Computed values

With PBEsol, we obtain for Ni9Mn2Hf in I4/mmm (I4/mmm order with 56% unlike pairs) a total magnetic moment per atom of 0.71 μB/atom.
With HSE06, we obtain for Au3Ni12Co in P4/mmm (remark: doubtful: the cell isn't fully relaxed) a total magnetic moment per atom of 0.82 μB/atom.
Calculations on CoNi2Mn in I4/mmm with PBEsol+SOC yield a total magnetic moment per atom of 1.21 μB/atom.
In experiments on PtCo (P4/mmm), the net moment is 1.2 μB/atom. With LDA, we obtain for fct PtCo a total magnetic moment per atom of 1.04 μB/atom.
With r2SCAN, we obtain for Sr4TiCoO8 in Cmmm (at 8 GPa) a total magnetic moment per atom of 0.07 μB/atom.
Calculations on AcRuCoO6 in P312 with HSE06 yield a total magnetic moment per atom of 0.22 μB/atom.
Calculations on V2SnPt2S10 in Cm (on the lattice of V2SnPt2Se10) with HSE06+D3(BJ) yield a total magnetic moment per atom of 0.13 μB/atom.
Calculations on BaMnBi2O8 in C2/m with PBE0 yield a total magnetic moment per atom of 0.25 μB/atom.